Computed values

Q: What does PBEsol+D3(BJ)+SOC give for TiHfO4 in F-43m, no. 216?
A: The volume is 26.7 Å³ per atom.

Task: estimate the DFT-PBEsol result for RuNbO4 in Cmmm, no. 65 (biaxially strained by +2.4% in the (100) plane).
Answer: volume 11.4 Å³ per atom

Task: estimate the LAK result for PdTe2 (palladium ditelluride) in P-3m1, no. 164.
Answer: volume 27.7 Å³ per atom
In the lab, it shows a volume of 23.90 Å³/atom (113 K, diffraction).

Task: estimate the DFT-PBE result for TaNbO5 in I4mm, no. 107.
Answer: volume 19.1 Å³ per atom

Q: What does DFT-PBE give for CdS in P63/mmc (+2% biaxial strain in the (11-20) plane)?
A: The volume is 21.5 Å³ per atom.
Experiment gives unstrained CdS (F-43m) a volume of 24.81 Å³/atom (diffraction).

Q: What does DFT-PBEsol give for Hg2AsF in R3m, no. 160 (at 10 GPa)?
A: The volume is 16.3 Å³ per atom.

Q: What does DFT (LDA) give for ZrP (zirconium monophosphide) in Fm-3m, no. 225?
A: The volume is 17.6 Å³ per atom.
In experiments on it, the volume is 18.30 Å³/atom (diffraction).

Q: What does rSCAN give for Pb2SnSe3 in I4/mmm?
A: The volume is 28.6 Å³ per atom.

Q: What does PBE+D3(BJ) give for 6H-cadmium iodide in P-3m1, no. 164 (biaxially strained by -3% in the (0001) plane)?
A: The volume is 34.1 Å³ per atom.
In experiments on unstrained CdI2 (P3m1), the volume is 35.47 Å³/atom (diffraction).

Q: What does DFT-PBE give for KLiTa2O6 in R3m?
A: The volume is 16.9 Å³ per atom.

Task: estimate the DFT-PBEsol result for MnFeCo6 in P4/mmm, no. 123 (biaxially strained by +1.6% in the (110) plane) (remark: doubtful).
Answer: volume 10.7 Å³ per atom

Q: What does DFT-PBEsol give for Sc3Al2N5 in I4/mmm?
A: The volume is 10.1 Å³ per atom.

Task: estimate the PET-OMat-S (machine-learned potential) result for CuAl2SiO6 in P-6m2 (at 3 GPa).
Answer: volume 10.2 Å³ per atom

Task: estimate the rev-vdW-DF2 result for Sn2S3Se in P3m1, no. 156 (at 2 GPa).
Answer: volume 22.6 Å³ per atom

Q: What does PET-OMAD-S (machine-learned potential) give for GeSe (germanium selenide) in F-43m, no. 216?
A: The volume is 29.9 Å³ per atom.
In the lab, GeSe (Pnma) shows a volume of 22.57 Å³/atom (diffraction).

Q: What does MACE-MPA-0 (machine-learned potential) give for Pd4GeSi in Pmmn, no. 59 (at 4 GPa)?
A: The volume is 14.6 Å³ per atom.

Task: estimate the DFT-PBEsol result for BiScO3 (bismuth scandate) in R3c, no. 161.
Answer: volume 13.5 Å³ per atom
Measurements on BiScO3 (C2) find a volume of 13.73 Å³/atom (diffraction).

Q: What does DFT-PBEsol give for Zr3NbC4 in R-3m, no. 166 (biaxially strained by +1% in the (0001) plane)?
A: The volume is 12.4 Å³ per atom.

Q: What does DFT-PBE give for KLaPt2Sb2 in Pmm2, no. 25 (biaxially strained by -0.5% in the (001) plane)?
A: The volume is 26.9 Å³ per atom.

Q: What does DFT-PBEsol give for IrCo2Pt in I-4m2, no. 119 (biaxially strained by -1% in the (100) plane)?
A: The volume is 12.4 Å³ per atom.

Q: What does PET-OMat-S (machine-learned potential) give for LuAu3Al7 in R-3c, no. 167 (uniaxial strain ∥ [11-20]: -0.5%)?
A: The volume is 17.9 Å³ per atom.
Experiment gives unstrained LuAu3Al7 (R-3c) a volume of 17.52 Å³/atom (diffraction).

Task: estimate the DFT-PBE result for B2 AgLa.
Answer: volume 28.1 Å³ per atom
When AgLa (Pm-3m) is measured, the volume is 26.58 Å³/atom (diffraction).

Q: What does DFT-PBE give for cubic perovskite strontium hafnate?
A: The volume is 14.2 Å³ per atom.

Task: estimate the DFT-PBEsol result for TaNb2N3 in Immm.
Answer: volume 10.6 Å³ per atom

Task: estimate the GFN1-xTB (tight binding) result for Ge3Si in C2/m, no. 12 (uniaxial strain ∥ [001]: +2%).
Answer: volume 23.9 Å³ per atom

Task: estimate the MACE-MPA-0 (machine-learned potential) result for TlGaBi2 in P-4m2, no. 115 (remark: doubtful).
Answer: volume 29.8 Å³ per atom

Q: What does DFT-r2SCAN give for Ga3PSb2 in Imm2, no. 44 (biaxially strained by -1.2% in the (010) plane)?
A: The volume is 25.2 Å³ per atom.

Q: What does DFT-r2SCAN give for Ta6ZrC7 in Immm, no. 71?
A: The volume is 11.3 Å³ per atom.

Q: What does DFT-PBEsol give for Rb4ZrSe4 in P-43m (-1% biaxial strain in the (110) plane)?
A: The volume is 36.5 Å³ per atom.

Task: estimate the DFT-r2SCAN result for AgCuSn in I4/mmm, no. 139.
Answer: volume 17.9 Å³ per atom

Q: What does SevenNet-l3i5 (machine-learned potential) give for Sn2CGe in R3m, no. 160?
A: The volume is 20.5 Å³ per atom.

Q: What does DFT-PBEsol give for Zr3O in P6322, no. 182?
A: The volume is 17.4 Å³ per atom.
Experimentally, Zr3O (R-3c) has a volume of 17.83 Å³/atom (diffraction).